First-principles data

| crystal | symmetry | system | theory | remark | result | experiment |
|---|---|---|---|---|---|---|
| soda niter (NaNO3) | - | - | MACE-MPA-0 (machine-learned potential) | - | atomic volume 13.3 Å³/atom | volume = 12.69 Å³/atom (diffraction) |
| Sr2OI2 | Ibam | (100) in-plane biaxial strain of +2%, no out-of-plane cell relaxation | r2SCAN+D4 | without LO-TO splitting | highest optical phonon frequency at Γ 438 cm^-1 | - |